We ran PET-OMat-S (machine-learned potential) on orthorhombic Ba2FeSnO6 (Pmmm) (remark: doubtful; without LO-TO splitting) and found that its top zone-centre optical mode is 621 cm⁻¹.

We ran PET-MAD-S 1.6+D3(BJ) (machine-learned potential) on tetradymite-type Sb2SeTe2 (under uniaxial strain of +3.6% in the [0001] direction) and found that its lowest zone-centre optic mode frequency (negative when imaginary) is 42.71 cm⁻¹.

We ran PBEsol on orthorhombic MgCdHF3 (Cmcm) (pressure: 12 GPa) and found that its V/N is 11 Å³ per atom.

We ran PBE on rhombohedral K4ScTaCl12 (R-3m) and found that its V/N is 30 Å³ per atom.

Experiment gives GaN (P63mc) a volume of 11.52 Å³/atom (diffraction). We ran optB86b-vdW on cubic gallium nitride and found that its V/N is 12 Å³ per atom.

We ran PBEsol on orthorhombic TiTa2NbO8 (Immm) (remark: doubtful: the cell isn't fully relaxed) and found that its V/N is 11 Å³ per atom.

When trigonal MgGeNP (P3m1) ([11-20] axis strained by +2%, remaining dimensions unchanged) is calculated with optB88-vdW, the effective mass of electrons is 0.31 m_e.

We ran LDA on hexagonal ReWSe2Te2 (P-6m2) and found that its DOS within ~0.2 eV of E_F is 0.431 states/eV per atom.

In experiments on unstrained SiC (27-layer polytype, R3m), the volume is 10.34 Å³/atom (diffraction). We ran Vashishta (force field) on 27R-silicon carbide (under uniaxial strain of +1.6% in the [11-20] direction) and found that its V/N is 10 Å³ per atom.

We ran PET-OMat-S (machine-learned potential) on trigonal Au2CuIn3Sn6 (P3m1) and found that its bulk elastic modulus is 48 GPa.

We ran SevenNet-l3i5 (machine-learned potential) on RuCo2Ni3Si3 (Amm2) (remark: doubtful: it relaxed to a cell whose proportions differ from the given one's by over 8%) and found that its heat of formation is -0.5 eV/atom.

When NiAs-type chromium antimonide (spin-unpolarized) is calculated with SCAN, the DOS within ~0.4 eV of E_F is 1.171 states/eV per atom.

When orthorhombic NbW2Mo2 (Fmm2) (biaxially strained by -1.5% in the (001) plane) is calculated with PBEsol, the V/N is 16 Å³ per atom.

When Mn2STe (Pm) (-0.75% uniaxial strain along [100]) is calculated with PBE, the highest spin magnetic moment among all atomic sites is 3.746 Bohr magnetons, the energy difference ΔE with respect to the unstrained lattice is 0.183 meV per atom and the applied uniaxial stress (σ > 0 for tension) is -0.328 GPa.

We ran LAK on tetragonal AlTiCN (P4/mmm) (remark: doubtful: it includes the strain energy of another functional's geometry) and found that its heat of formation is -1.0 eV/atom.

When tetragonal RuCuAl2 (P4/mmm) (biaxially strained by -3% in the (100) plane) is calculated with r2SCAN, the DOS within ~0.2 eV of E_F is 0.263 states/eV per atom, the mean magnitude of the group velocity on the Fermi surface is 7.383 10⁵ m/s, the energy difference ΔE with respect to the unstrained lattice is 21.09 meV per atom and the mean in-plane stress σ_∥ (positive = tensile) is -8.969 GPa.

Experimentally, unstrained CuBi (NiAs type, P63/mmc) has a band gap of 0 eV (a metal, no gap). We ran LDA on rhombohedral CuBi (R-3m) (lattice parameters set to CuIn values) and found that its theoretical band gap is 0.0 eV.

We ran r2SCAN on orthorhombic MoAl (Cmmm) and found that its DOS within ~0.2 eV of E_F is 0.514 states/eV per atom and its mean magnitude of the group velocity on the Fermi surface is 6.572 10⁵ m/s.

We ran LDA on trigonal VSnSe2S2 (P3m1) (under uniaxial strain of -3% in the [1-100] direction) and found that its total magnetic moment per atom is 0.2 μB/atom.

When cristobalite-type boron phosphate (I-4) (biaxially strained by -2% in the (001) plane) is calculated with PBE (remark: without LO-TO splitting), the top zone-centre optical mode is 1083 cm⁻¹.

When Cd4ZnS3Se2 (R3m) is calculated with mBJ, the effective mass of electrons is 0.22 m_e.

When tetragonal AuInSi (I4mm) is calculated with PBEsol, the V/N is 19 Å³ per atom.

Experimentally, unstrained ZrO2 (tetragonal, P42/nmc) has a = 5.11 Å (face-centred fluorite-type cell) and a density of 6.1 g/cm³ (theoretical density). When ZrO2 (P42/nmc) (-2.4% biaxial strain in the (001) plane) is calculated with PBEsol, the lattice constant a is 3.501 angstrom, the unit-cell parameter c is 5.237 angstrom, the density is 6.376 g/cm3, the mean nearest-neighbour distance is 2.053 angstrom, the minimum first-shell distance around Zr is 2.053 angstrom and the distance from zirconium to the furthest atom in its first coordination sphere is 2.053 angstrom.

When Cs4RhAgC4 (P-3m1) is calculated with PBE, the theoretical band gap is 1.0 eV.

Experiment gives Cr3Te4 (monoclinic NiAs-derived, ordered Cr vacancies, C2/m) a = 13.985, b = 3.934, c = 6.866 Å (ceramic, 300 K, powder XRD, on the paper's own axes). When monoclinic Cr3Te4 (spin-unpolarized) is calculated with PBEsol, the lattice constant a is 13.51 angstrom, the b is 3.397 angstrom, the unit-cell parameter c is 6.462 angstrom, the density is 8.242 g/cm3 and the mean nearest-neighbour distance is 2.569 angstrom.

We ran PBE0@PBE on monoclinic Cd2ZnCl6 (C2/m) and found that its theoretical band gap is 5.7 eV.

We ran SevenNet-0 (machine-learned potential) on vacancy-ordered double perovskite rubidium hexachlorotitanate (Fm-3m) and found that its v_L (polycrystal) is 2.340 km/s, its shear sound speed (polycrystalline) is 1.135 km/s and its Θ_D (elastic) is 122.4 K.

We ran PBEsol+D3(BJ) on trigonal AlBN2 (P3m1) and found that its hole effective mass (harmonic mean over directions) is 0.847 m_e.

In experiments on Mo (Im-3m), the volume is 15.57 Å³/atom (diffraction). When Mo (molybdenum) is calculated with PBEsol+SOC, the V/N is 15 Å³ per atom.

We ran PBE on monoclinic KNaTiO3 (C2/c) (under uniaxial strain of -1.5% in the [010] direction) and found that its effective mass of electrons is 3.38 m_e.

When rhombohedral InGaZnO4 (IGZO) (R3m) (biaxially strained by +1.6% in the (0001) plane) is calculated with PBE, the out-of-plane strain normal to (0001) is -1.521 %.

When CsCl-type VRu is calculated with vdW-DF-cx, the bulk elastic modulus is 270 GPa.